InMnO3 in P63/mmc, -0.8% biaxial strain in the (0001) plane | PBE+U (remark: not the ground state) | mean atomic volume: 12.1 Å^3/atom
MnCoNi6 in P4/mmm | LAK | total magnetic moment per atom: 1.28 μ_B/atom
SnSi4C5 in R3m, -0.75% biaxial strain in the (10-10) plane | PBE+D3(BJ) | CBM effective mass: 0.37 m0
rock-salt CdTe | PBE | elastic constant C44: 14.39 GPa | Poisson's ratio (Hill): 0.326 | polycrystalline longitudinal elastic wave velocity v_l: 3.212 km/s | speed of sound (shear waves, polycrystal): 1.632 km/s | Debye temperature (elastic): 177.7 K [observed: CdTe (cubic, F-43m): Debye temperature 160 K; CdTe (zincblende, F-43m): Poisson's ratio 0.41, longitudinal speed of sound 3.4 km/s (300 K), transverse speed of sound 1.7 km/s (300 K)]
Ge, isolated sheet | PW91 | electronic density of states near the Fermi level (within about 0.2 eV): 0.152 states/eV per atom
ZnSiO3 ilmenite | r2SCAN | B_0: 215 GPa [observed: bulk modulus 216 GPa (powder, static compression to 12 GPa)]
In in Pm-3m | PBEsol (remark: doubtful) | average Fermi velocity: 13.88 10⁵ m/s
FeNiB2 in Amm2, +2.25% shear strain between [001] and [010] | PBEsol | total magnetic moment per atom: 0.23 μ_B/atom
BaCa2F6 in P-3m1 | PET-MAD-S 1.6 (machine-learned potential) | B_0: 74 GPa
hcp Cu | revPBE | electronic density of states near the Fermi level (within about 0.2 eV): 0.315 states/eV per atom | average Fermi velocity: 10.32 10⁵ m/s
Rb2Zn3GeAs4 in C222, -2% biaxial strain in the (001) plane | PET-MAD-S 1.6 (machine-learned potential) | mean atomic volume: 24.2 Å^3/atom
Sn3Ge3P5N3 in P-6 | r2SCAN | electronic density of states near the Fermi level (within about 0.4 eV): 0.171 states/eV per atom
LiZnAuSn in F-43m, at 6 GPa | WC | electronic density of states near the Fermi level (within about 0.2 eV): 0.221 states/eV per atom | average Fermi velocity: 10.77 10⁵ m/s
InGaSe3 in P63/mmc | PBEsol | mean atomic volume: 24.7 Å^3/atom
CuFeSe2 in P3m1, +1.5% biaxial strain in the (0001) plane, other dimensions held | PBEsol | total magnetic moment per atom: 0.96 μ_B/atom
LiPtF6 in R-3, +1% uniaxial strain along [0001] | revTPSS | mean atomic volume: 12.8 Å^3/atom
Co3AsO4F3 in R3 | r2SCAN | total magnetic moment per atom: 0.00 μ_B/atom
Bi2RuFeO6 in C2/m, at 3 GPa | PBEsol | total magnetic moment per atom: 0.43 μ_B/atom
η-MgZn2 in P63/mmc | LDA (remark: doubtful) | electronic density of states near the Fermi level (within about 0.4 eV): 0.281 states/eV per atom
SnPbO3 in Amm2 | AM05 | calculated direct gap E_g,dir: 1.592 eV [observed: SnPbO3 (Fd-3m): band gap 2.8 eV (powder, UV-vis diffuse reflectance)]
SrMg4Zr in P-6m2 | LDA | mean atomic volume: 24.8 Å^3/atom
MgCdZn8Se10 in P3m1, -1.5% biaxial strain in the (10-10) plane | PET-OMAD-S (machine-learned potential) | elastic strain energy: 3.407 meV/atom | avg. in-plane stress (+ = tension): -1.565 GPa
HfZr3O8 in I-42m, +1.5% biaxial strain in the (001) plane | PET-MAD-S 1.6 (machine-learned potential) | mean atomic volume: 11.5 Å^3/atom
MgZnO2 in C2/m, +3% uniaxial strain along [010], other dimensions held | PBEsol | frequency of the lowest Γ-point optical mode (negative values denote imaginary frequencies): 115.0 1/cm | mean high-frequency relative permittivity: 4.351 | n_avg (long-wavelength limit, mean over directions): 2.086